DFT results

When Heusler Co2MnGa (+2% biaxial strain in the (111) plane, other dimensions held) is calculated with vdW-DF-cx, the net spin moment is 1.0 Bohr magnetons per atom. Experiment gives unstrained Co2MnGa (L21 full Heusler (Cu2MnAl type), Fm-3m) a saturation moment per atom of 1.012 μB (magnetometry).
We ran MACE-MPA-0+D3(BJ) (machine-learned potential) on AgAlSe2 [P3m1] and found that its E_form is -0.5 eV/atom.